Simulation summary

With r²SCAN, we obtain for Ce3ErEuN5 [P21/m] (remark: 4f levels left out) a theoretical band gap of 0.0 eV. With GGA-PBEsol, we obtain for Hf3O [R-3c] a theoretical band gap of 0.0 eV. Calculations on Be2Na2O4Zn [Cm] with HSE yield a theoretical band gap of 3.1 eV. Calculations on ScHg2Sn [I4/mmm] with HSE yield a theoretical band gap of 0.0 eV. Calculations on Ag4PtSe3 [P-1] with r2SCAN+rVV10 yield a theoretical band gap of 0.0 eV. Calculations on CuO3Ta [C2/m] with r²SCAN yield a theoretical band gap of 1.7 eV. Experimentally, CuO3Ta (R-3c) has a band gap of 2.23 eV (powder, diffuse reflectance). With r2SCAN+rVV10, we obtain for GaS2 [C222] a theoretical band gap of 0.2 eV. Calculations on LaCu2Au4 [P63/mcm] with r²SCAN yield a theoretical band gap of 0.0 eV. Calculations on O6RuSr4 [R-3c] with HSE yield a theoretical band gap of 1.9 eV. Calculations on LiCuTe [P4/nmm] with r2SCAN+rVV10 yield a theoretical band gap of 1.5 eV. With r²SCAN, we obtain for CaGeN3P [Pna21] a theoretical band gap of 2.4 eV. With HSE, we obtain for Ba4Mn2O11SnTi [P42/mmc] a theoretical band gap of 1.7 eV.